| Crystal | Symmetry | System | Method | Remark | Result | experimental value |
|---|---|---|---|---|---|---|
| BeCd2HgSe4 | Pmm2, #25 | - | PET-OMAD-S+D3(BJ) (machine-learned potential) | without LO-TO splitting | ω_max(Γ) 494 cm-1 | - |
| Ba2FeLi | R3m, #160 | - | HSE06 hybrid DFT | - | net magnetic moment μ 0.0 μB/atom | - |
| AgBi3S6 | P-1, #2 | - | optPBE-vdW | - | cell volume per atom 25 A^3/atom | - |
| ordered Mg0.75Cd0.25Te0.25S0.75 | R3m, #160 | - | N12-SX | - | calculated bandgap 2.7 eV | - |
| LaZnSi | I41md | - | HSE06 hybrid DFT | - | lowest optical phonon frequency at Γ (imaginary shown as negative) 96.28 cm-1 | - |
| EuLaPt2Zn2 | P-3m1, #164 | - | PBEsol+U | - | calculated bandgap 0.0 eV | - |
| NbRhPb | F-43m, #216 | - | DFT (PBEsol) | - | hole eff. mass (directional harmonic avg.) 0.428 m_e; polycrystalline shear modulus in the Voigt-Reuss-Hill approximation 55.72 GPa; E_Hill 149.9 GPa; elastic stiffness coefficient c11 237.9 GPa; elastic stiffness coefficient c12 123.0 GPa | - |
| ordered MgGe0.5Si0.5N2 | I-4, #82 | - | optB88-vdW | - | E_f -1.1 eV atom⁻¹ | - |
| NbTaAl6 | C2/m | - | DFT (PBEsol) | - | lowest optical phonon frequency at Γ (imaginary shown as negative) 145.9 cm-1 | - |
| ordered TiTa0.5Nb0.5N2 | P3m1, #156 | - | RPA@r2SCAN | - | E_f -1.0 eV atom⁻¹ | - |
| GdNi4Sn | Cmmm | - | DFT (PBEsol) | - | cell volume per atom 15 A^3/atom | - |
| ordered Ba0.5Sr0.5Mo0.5W0.5O4 | I-4m2, #119 | - | PET-MAD-S 1.6 (machine-learned potential) | - | θD from the mean sound velocity 271.0 K | - |
| PdAl | Pm-3m, #221 | cell parameters taken from PdCu | r2SCAN+rVV10 | - | electronic density of states near the Fermi level (within about 0.2 eV) 0.282 states/eV per atom; Fermi-surface average of vF 10.68 10⁵ m/s; intraband plasma frequency ωp (isotropic average) 8.573 eV; orientationally averaged ρλ figure of merit 7.710 10⁻¹⁶ Ω m² | - |
| LaCaNi4In2 | P-6m2 | - | HSE06 hybrid DFT | - | lowest optical phonon frequency at Γ (imaginary shown as negative) 47.92 cm-1 | - |
| Cu2Pt3 | P-3m1, #164 | - | AM05 | - | cell volume per atom 15 A^3/atom | - |
| VMoP2 | Pmc21, #26 | (2+2) SL | OFR2 | doubtful: it includes the strain energy of another functional's geometry | E_f -0.8 eV atom⁻¹ | - |
| ordered NiAl0.5Ga0.5 | P4/mmm, #123 | - | PET-OMat-S (machine-learned potential) | - | E_f -0.5 eV atom⁻¹ | - |
| GdCuO2 | P63/mmc | -2% biaxial strain in the (0001) plane | HSE06 hybrid DFT | - | lowest optical phonon frequency at Γ (imaginary shown as negative) 31.38 cm-1 | - |
| NbSi2 | Cmcm, #63 | - | HSEsol | - | cell volume per atom 15 A^3/atom | NbSi2 (P6222): volume 14.60 Å³/atom (diffraction) |
| AlAs | P42/mnm, #136 | - | GLLB-SC | - | calculated bandgap 2.6 eV | AlAs (F-43m): band gap 2.16 eV (approximate) |
| NbGa3 | I4/mmm, #139 | -0.8% [001] uniaxial strain | PET-OMat-S (machine-learned potential) | - | E_strain 0.867 meV atom⁻¹; tension-positive uniaxial stress -2.146 GPa | - |
| NaCN | Pnma, #62 | - | r2SCAN meta-GGA | - | ε(0) 3 | NaCN (Fm-3m): static permittivity 7.55 |
| Ca2SrSn2O7 | I4/mmm, #139 | - | r2SCAN meta-GGA | doubtful: two programs disagree under PBEsol | c-axis length 19.97 Å | - |
| BaScAgS2Se | Cmcm, #63 | - | r2SCAN meta-GGA | - | calculated smallest direct gap 1.504 eV | - |
| CuZn2AlS4 | I-42m, #121 | - | HSE06 hybrid DFT | - | calculated bandgap 3.1 eV | - |
| C54 RuAl2 | - | +0.75% [010] uniaxial strain | DFT-LDA | without LO-TO splitting | ω_max(Γ) 476 cm-1 | - |
| YSc2GaC | P4/mmm, #123 | - | AM05 | - | cell volume per atom 19 A^3/atom | - |
| CuZrSn | P63mc, #186 | - | DFT (PBEsol) | - | elastic stiffness coefficient c33 164.2 GPa; elastic stiffness coefficient c44 80.56 GPa; intraband plasma frequency ωp (isotropic average) 2.747 eV; basal-plane Drude plasma energy ħω_p 1.774 eV; free-carrier plasma energy in the c direction 4.044 eV; orientationally averaged ρλ figure of merit 24.05 10⁻¹⁶ Ω m² | - |
| HfSc3Ga4Sb4 | I4mm, #107 | - | vdW-DF-cx | - | electronic density of states near the Fermi level (within about 0.4 eV) 0.451 states/eV per atom | - |
| Fr4ZnAs2 | R-3m, #166 | - | PET-MAD-S 1.6 (machine-learned potential) | - | polycrystalline shear modulus in the Voigt-Reuss-Hill approximation 3.67 GPa; E_Hill 10.25 GPa; elastic stiffness coefficient c11 23.19 GPa; elastic stiffness coefficient c12 14.02 GPa; elastic stiffness coefficient c13 10.78 GPa; elastic stiffness coefficient c33 28.91 GPa | - |
| CsRbH2S2 | Pm | +1.5% biaxial strain in the (100) plane | DFT (PBEsol) | - | cell volume per atom 28 A^3/atom | - |
| YAgSn | F-43m, #216 | - | HSE06 hybrid DFT | - | cell volume per atom 25 A^3/atom | - |